Simulation summary

| Crystal | Space group | Case | Theory | Remark | Result | expt. |
|---|---|---|---|---|---|---|
| HgSeTeZn | P3m1 | - | DFT-PBE | without LO-TO splitting | maximum zone-center phonon frequency (no LO-TO splitting) 193 cm-1 | - |
| Hg3Te4Zn | P-4m2 | ε_biax = +2.4% in the (001) plane | DFT (r2SCAN) | without LO-TO splitting | maximum zone-center phonon frequency (no LO-TO splitting) 163 cm-1 | - |
| Cd4SSeTe2 | R3m | - | DFT-PBEsol | doubtful: it includes the strain energy of another functional's geometry | E_f -0.42 eV/atom | - |
| β-gallium selenide | - | - | PBEsol+D3(BJ) | - | hole eff. mass (directional harmonic avg.) 0.191 m0 | hole mass = 0.8 m_e (hexagonal, in the basal plane) |
| CoFeNi2 | R-3m | -1.5% equibiaxial strain in (0001), other strain components zero | DFT-PBEsol | - | mean NN distance 2.421 Å; minimum distance from Ni to its nearest neighbors 2.421 Å; longest Ni–neighbour distance in the first coordination sphere 2.470 Å | - |
| Co3Ga2Mn3N2 | Pmmm | - | PET-OMat-S (machine-learned potential) | - | E_f -0.27 eV/atom | - |
| ZrTiSi2 | Pmn21 | - | DFT-PBEsol | - | density of states within about 0.2 eV of the Fermi energy 0.310 states/eV per atom | - |
| CoNiSi4 | R-3m | +1% [1-100] uniaxial strain | optB88-vdW | - | density of states within about 0.4 eV of the Fermi energy 0.211 states/eV per atom | - |
| AuReZn2 | P4/mmm | - | DFT-PBEsol | - | cell volume per atom 14.6 Å3/atom | - |
| AgGaSn | I4mm | with the lattice vectors of CuGaSn | DFT-PBEsol | - | density of states within about 0.2 eV of the Fermi energy 0.363 states/eV per atom; avg. Fermi velocity v_F 12.00 10⁵ m/s | - |
| zinc-blende ZnSe | F-43m | - | DFT (r2SCAN) | - | cell volume per atom 22.5 Å3/atom | volume = 22.76 Å³/atom (diffraction) |
| LaLuO6Sc2 | P-3m1 | ε_biax = +0.5% in the (0001) plane | DFT (r2SCAN) | - | a 3.658 Å; cell length c 12.26 Å; density 5.842 g/cm^3; mean NN distance 2.114 Å; minimum distance from Sc to its nearest neighbors 2.024 Å; longest Sc–neighbour distance in the first coordination sphere 2.112 Å | - |
| BLiSeTe | Pmm2 | with the lattice vectors of LiBSTe | DFT-PBEsol | - | density of states within about 0.2 eV of the Fermi energy 0.167 states/eV per atom; avg. Fermi velocity v_F 9.658 10⁵ m/s | - |
| γ′-trinickel aluminide | Pm-3m | - | DFT-PBEsol | - | a 3.519 Å; density 7.739 g/cm^3; mean NN distance 2.488 Å; minimum distance from Al to its nearest neighbors 2.488 Å; longest Al–neighbour distance in the first coordination sphere 2.488 Å | a = 3.568 Å, density = 7.293 g/cm³ (X-ray) |
| BaMoSe4 | I41/a | - | WC | - | minimum optical phonon frequency ω_min at the Γ point (imaginary modes negative) -31.32 cm-1 | - |
| Br2KTl | P-3m1 | - | DFT (r2SCAN) | - | E_f -1.55 eV/atom | - |